{"compound": "SnCdO2", "space_group": "P4mm", "method": "HSE06@PBE", "computed energy band gap [eV]": 1.13}
{"compound": "β-Zr", "space_group": "Im-3m", "system": "at 0.5 GPa", "method": "DFT (PBE)", "computed energy band gap [eV]": 0.00, "measured": "Zr (β (bcc), Im-3m) at ambient pressure: band gap 0 eV (metallic, no gap)"}
{"compound": "In2Ga2SSe3", "space_group": "P3m1", "system": "-3% biaxial strain in the (0001) plane", "method": "vdW-DF", "computed energy band gap [eV]": 1.21}
{"compound": "CuAu-ordered Ga2SbAs", "space_group": "P-4m2", "system": "-0.8% biaxial strain in the (110) plane", "method": "DFT (PBE)", "lowest optical-branch frequency at the BZ center (negative for an imaginary mode) [1/cm]": 59.31}
{"compound": "Al3PAs2", "space_group": "C222", "method": "GFN1-xTB (tight binding)", "average volume per atom [Å^3/atom]": 21.5}
{"compound": "RhCuAl2", "space_group": "P4/mmm", "method": "SevenNet-0 (machine-learned potential)", "remark": "doubtful: it relaxed to a cell whose proportions differ from the given one's by over 8%", "bulk modulus [GPa]": 164}
{"compound": "InBN2", "space_group": "P-6m2", "method": "DFT (LDA)", "average volume per atom [Å^3/atom]": 16.4}
{"compound": "NiSnN2", "space_group": "P3m1", "method": "DFT (PBE)", "average DOS within approximately ±0.2 eV of the Fermi level [states/eV per atom]": 0.608, "Fermi-surface average of vF [10⁵ m/s]": 2.992}
{"compound": "Zr2NbN3", "space_group": "P-6m2", "method": "DFT (LDA)", "average DOS within approximately ±0.2 eV of the Fermi level [states/eV per atom]": 0.577}
{"compound": "YIn2AlO6", "space_group": "R3", "system": "+1.6% uniaxial strain along [0001]", "method": "HSE06@PBE", "computed minimum direct band gap [eV]": 3.909}
{"compound": "KCrBi2O7", "space_group": "C2", "method": "DFT (PBEsol)", "Bi-site bond length averaged over the 4 nearest neighbours [angstrom]": 2.230}
{"compound": "CrTi2ZrN4", "space_group": "P2/m", "method": "PET-OMat-S (machine-learned potential)", "ΔEf [eV per atom]": -1.39}
{"compound": "W4SeTe7", "space_group": "P3m1", "method": "rev-vdW-DF2", "computed minimum direct band gap [eV]": 0.665}
{"compound": "MoNi", "space_group": "R-3m", "method": "DFT (PBEsol)", "average DOS within approximately ±0.2 eV of the Fermi level [states/eV per atom]": 1.215, "Fermi-surface average of vF [10⁵ m/s]": 4.180}
{"compound": "HfZr2GeO8", "space_group": "Cm", "method": "WC", "remark": "doubtful", "effective mass of electrons [mₑ]": 1.07}
{"compound": "trigonal Se", "space_group": "P3121", "method": "PET-OMat-S+D3(BJ) (machine-learned potential)", "relative total energy (P21/c phase taken as zero) [meV/atom]": -62.56}
{"compound": "WZrS3Se", "space_group": "P3m1", "system": "+1.2% biaxial strain in the (0001) plane", "method": "r2SCAN+D3(BJ)", "out-of-plane strain ε⊥ for the (0001) orientation [%]": -0.442}
{"compound": "CdTe", "system": "+1% biaxial strain in the (110) plane, other dimensions held", "method": "GW (G₀W₀@PBE)", "computed minimum direct band gap [eV]": 1.350, "measured": "unstrained CdTe (sphalerite, F-43m): band gap 1.5 eV (at Γ)"}
{"compound": "Pd", "method": "CHGNet 0.3.0 (machine-learned potential)", "average volume per atom [Å^3/atom]": 15.4, "measured": "volume 14.75 Å³/atom (diffraction)"}
{"compound": "Sn5Ge3Si4", "space_group": "P3m1", "system": "-4.5% uniaxial strain along [1-100]", "method": "GFN1-xTB (tight binding)", "E_strain [meV/atom]": 9.407, "uniaxial stress (tension positive) [GPa]": -2.360}
{"compound": "NaLi3H4", "space_group": "Pmmm", "method": "DFT (PBEsol)", "isotropic aggregate VS [km s⁻¹]": 5.783, "Debye temperature derived from elastic moduli [K]": 889.6}
{"compound": "Mo2Fe2N", "space_group": "P4/mmm", "method": "DFT (PBE)", "remark": "doubtful: it includes the strain energy of another functional's geometry", "ΔEf [eV per atom]": 0.02}
{"compound": "B2Nb2SO7", "space_group": "Cm", "system": "-3% biaxial strain in the (010) plane", "method": "DFT (PBEsol)", "maximum distance from S to its first-shell neighbors [angstrom]": 1.844, "out-of-plane strain ε⊥ for the (010) orientation [%]": 1.185}
{"compound": "Sc5InN6", "space_group": "C2/m", "method": "MACE-MPA-0 (machine-learned potential)", "G_VRH [GPa]": 138.4, "Young's modulus (Voigt–Reuss–Hill average) [GPa]": 333.0}
{"compound": "TiNbSi4", "space_group": "P21/m", "system": "on the lattice of TiVSi4", "method": "DFT (r2SCAN)", "computed energy band gap [eV]": 0.00}
{"compound": "Nb2AsP", "space_group": "Imm2", "system": "+1% biaxial strain in the (100) plane", "method": "PBE+SOC", "remark": "doubtful: the k-mesh, or the interpolation on it, may be too coarse", "Fermi-surface average of vF [10⁵ m/s]": 3.217}
{"compound": "β-SiC", "system": "+1% biaxial strain in the (111) plane", "method": "DFT (r2SCAN)", "E_strain [meV/atom]": 3.600, "mean in-plane stress (negative in compression) [GPa]": 5.959}
{"compound": "In2Ga2AlAs5", "space_group": "R3m", "system": "+1% uniaxial strain along [11-20], other dimensions held", "method": "DFT (PBEsol)", "E_strain [meV/atom]": 0.780, "uniaxial stress (tension positive) [GPa]": 1.085}
{"compound": "L12 Ag3In", "system": "+1.5% biaxial strain in the (110) plane", "method": "DFT (PBEsol)", "density [g/cm³]": 10.10, "⟨dNN⟩ [angstrom]": 2.890, "minimum distance from Ag to its nearest neighbors [angstrom]": 2.890, "maximum distance from Ag to its first-shell neighbors [angstrom]": 2.970, "out-of-plane strain ε⊥ for the (110) orientation [%]": -1.245}
{"compound": "HfAg5Sn2", "space_group": "Pmm2", "system": "+2% biaxial strain in the (100) plane", "method": "PET-OMat-S (machine-learned potential)", "average volume per atom [Å^3/atom]": 20.2}
{"compound": "Sr2LaTaAs4", "space_group": "C2/m", "system": "+1% uniaxial strain along [010]", "method": "DFT (PBE)", "average volume per atom [Å^3/atom]": 26.8}
{"compound": "CrZrCN", "space_group": "R3m", "system": "-1% biaxial strain in the (0001) plane", "method": "DFT (PBEsol)", "remark": "not the ground state", "out-of-plane strain ε⊥ for the (0001) orientation [%]": 0.640}